AlB2-type ZrB₂ by SevenNet-l3i5 (machine-learned potential) => volume per atom 10.4 A^3/atom [lab value: volume 10.18 Å³/atom (diffraction)]
SnPb₂Mg₂S₅ (space group #160), at 1 gigapascals by r²SCAN => volume per atom 22.3 A^3/atom
BiSr₂Br₂ (space group #139) by PBEsol => volume per atom 34.9 A^3/atom
Sn₃Ge₈Si (space group #156) by PBEsol => volume per atom 25.4 A^3/atom